Computed values

Task: estimate the HSE result for an Au(Zn) center (site 1 of 4) in Zn4HgCd3S8 (No. 6) (on 1 of 8 sublattice sites) (remark: doubtful).
Answer: theoretical maximum gap around the Fermi energy 1.154 eV, net spin magnetisation per cell 1 Bohr magnetons and largest single-site spin moment (m_max) 0.243 Bohr magnetons

Task: estimate the HSE result for ZnWO4 (I41/a).
Answer: D_calc 7.506 g cm⁻³, average distance from each atom to its closest neighbor 1.838 Å, lattice parameter a 4.820 Å, unit cell dimension c 11.93 Å and average nearest-neighbor distance around Zn (CN = 8) 2.348 Å
When ZnWO4 (P2/c) is measured, the density is 7.87 g/cm³.

Task: estimate the MACE-MPA-0 (machine-learned potential) result for ZnHfMg (No. 129) (remark: doubtful: it relaxed to a cell whose proportions differ from the given one's by over 8%; without LO-TO splitting).
Answer: maximum zone-center phonon frequency (no LO-TO splitting) 218 cm-1

Q: What does r²SCAN give for a Gd(Ag) center in SnZnAg2S4 (No. 121) (on 1 of 8 sublattice sites) (remark: doubtful)?
A: The net spin magnetisation per cell is 6.839 Bohr magnetons and the largest single-site spin moment (m_max) is 6.997 Bohr magnetons.

Task: estimate the GGA-PBEsol result for a Sn(In) center in AlInZrHf (No. 99) (on 1 of 8 sublattice sites).
Answer: density of states within about 0.4 eV of the Fermi energy 0.652 states/eV per atom

Task: estimate the HSE result for AgCo4Nb3 (No. 12).
Answer: net spin moment 0.5 μB per atom

Q: What does GGA-PBEsol give for a sheet of Zr3Se4Te2?
A: The density of states within about 0.4 eV of the Fermi energy is 0.244 states/eV per atom.

Q: What does HISS+SOC give for MgTe (No. 59)?
A: The theoretical bandgap energy is 3.4 eV.
Measurements on MgTe (F-43m) find a band gap of 3.5 eV (quoted in the Experimental column of Table 1).

Q: What does HSE give for an Ag(Zn) center in defect chalcopyrite Ga2ZnSe4 (on 1 of 5 sublattice sites)?
A: The theoretical maximum gap around the Fermi energy is 2.319 eV and the theoretical HOMO-LUMO energy gap ΔEHL is 0.000 eV.
Experiment gives undoped Ga2ZnSe4 (defect chalcopyrite, I-4) a band gap of 2.2 eV (298 K, approximate).

Task: estimate the r²SCAN result for ordered Co3Al1.5Ga2.5 (No. 6).
Answer: density of states within about 0.4 eV of the Fermi energy 0.683 states/eV per atom

Q: What does MS0 give for La2Sc (Immm)?
A: The mean atomic volume is 32 Å³/atom.

Q: What does HISS+SOC give for a (010) slab of AuPdCa2 (~9 Å thick, indexed on the ordered crystal's axes, outermost Au replaced by Cu)?
A: The WF is 2.9 eV.

Task: estimate the HSE result for RuZn2Si (P63/mmc).
Answer: theoretical bandgap energy 0.0 eV

Q: What does PET-OMat-S (machine-learned potential) give for the (11-20) surface of MgV4AlC2 (P-6m2) (7.3 Å film)?
A: The surface energy γ is 2.5 J m-2.

Q: What does r²SCAN give for Sc4RbCs3S8 (No. 160)?
A: The mean atomic volume is 26 Å³/atom.

Q: What does PBEsol+DMFT give for IrFe26 (No. 225)?
A: The max. long-lived d moment (PM state) is 0.697 Bohr magnetons and the maximum instantaneous local moment of a d shell is 1.962 Bohr magnetons.

Task: estimate the GGA-PBEsol result for an As(Hg) center in stannite HgCu2GeS4 (on 1 of 4 sublattice sites).
Answer: theoretical HOMO-LUMO energy gap ΔEHL 0.000 eV

Task: estimate the HISS result for Zn4Ag8Sc (No. 12).
Answer: density of states within about 0.4 eV of the Fermi energy 0.338 states/eV per atom

Q: What does HSE give for Sc2YS3(10-10) (No. 164) (d_slab = 9.6 Å)?
A: The density of states within about 0.2 eV of the Fermi energy is 0.400 states/eV per atom.

Q: What does HSE03 give for a neutral As vacancy (9-fold site) in ScRh6As4 (P-6m2) (33-atom cell) (remark: doubtful: the average over energy may be far from the value at the Fermi level itself, and can even change the other way)?
A: The density of states within about 0.4 eV of the Fermi energy is 0.404 states/eV per atom.

Task: estimate the r²SCAN result for the (010) surface of TaRhP (Pnma) (7.5 Å film).
Answer: density of states within about 0.2 eV of the Fermi energy 0.634 states/eV per atom

Task: estimate the GGA-PBEsol result for a neutral Si vacancy in BaAg2SiSe2Te2 (C2) (32-atom cell, from the pure elements).
Answer: E_form 2.1 eV

Q: What does GGA-PBEsol give for the (100) surface of BaSrZr2O6 (I-42m) (8.7 Å film)?
A: The electron affinity (EA) is 2.2 eV.

Task: estimate the LDA result for a 2D slab of MgB2F8 (No. 12) (1 layer thick).
Answer: electron affinity (EA) 2.3 eV

Q: What does GGA-PBEsol give for HfZr5C5 (P-1)?
A: The density of states within about 0.4 eV of the Fermi energy is 0.326 states/eV per atom.

Q: What does mBJ give for a Hf(Ga) center in corundum-type Ga2O3 (dopant: Hf, 25%)?
A: The net spin magnetisation per cell is 1 Bohr magnetons and the largest single-site spin moment (m_max) is 0.456 Bohr magnetons.

Task: estimate the r2SCAN+D3(BJ) result for δ-Sb2Te.
Answer: lattice parameter a 4.308 Å and unit cell dimension c 17.76 Å
Experimentally, Sb2Te (P-3m1) has a = 4.274, c = 17.652 Å (trigonal).

Task: estimate the AM05 result for a Va(Hf)^× center in CuHf4S8 (No. 119) (26-atom supercell, elemental reference states) (remark: doubtful: it includes the strain energy of another functional's geometry).
Answer: E_form 6.1 eV

Q: What does HISS give for a Va(Sb)^× center in NpSbSe (No. 129) (24 atoms/cell)?
A: The net spin magnetisation per cell is 30.09 Bohr magnetons and the largest single-site spin moment (m_max) is 3.705 Bohr magnetons.

Task: estimate the HSE result for a neutral O interstitial in In6Ga2N5As3 (P3m1) (48-atom cell) (remark: doubtful: the cells may differ in a second way, such as a distortion that only some of them made, so their differences needn't come from the stated change).
Answer: density of states within about 0.4 eV of the Fermi energy 0.082 states/eV per atom

Task: estimate the MS1 result for a sheet of RaGa2Br6.
Answer: ionization energy 7.0 eV

Q: What does GGA-PBEsol give for VLaO4(100) (No. 125) (d_slab = 8.6 Å)?
A: The ionization energy is 7.0 eV.